DFT results

Crystal, Space group, System, measured, Method, Result
Mg3BN3, P63/m, -, -, rMS-RPBEl, computed maximum bandgap in the neighbourhood of the Fermi energy 2.099 eV; computed E_gap (HOMO-LUMO) 2.099 eV
NaNiAsO₄, "P1̄, #2", "neutral arsenic-site vacancy (V_As), 42 atoms per supercell", -, N12-SX, computed maximum bandgap in the neighbourhood of the Fermi energy 2.308 eV; computed E_gap (HOMO-LUMO) 2.308 eV; total magnetic moment per cell 13 μB; highest spin moment of any atom 1.721 μB
delafossite AgInO2, R-3m, "Cr substituting for In, 1 in 7", "undoped AgInO2 (3-layer polytype, R-3m): band gap 2.1 eV (powder, diffuse reflectance)", SCAN0, computed maximum bandgap in the neighbourhood of the Fermi energy 2.800 eV; computed E_gap (HOMO-LUMO) 2.800 eV; total magnetic moment per cell 3 μB; highest spin moment of any atom 2.914 μB
TiSn₄S₂Se₈, "P3m1, #156", "sulfur-site arsenic (As_S) (site 2 of 2), 1 in every 6 substituted", -, HSE06+D3(BJ), computed maximum bandgap in the neighbourhood of the Fermi energy 0.267 eV; computed E_gap (HOMO-LUMO) 0.000 eV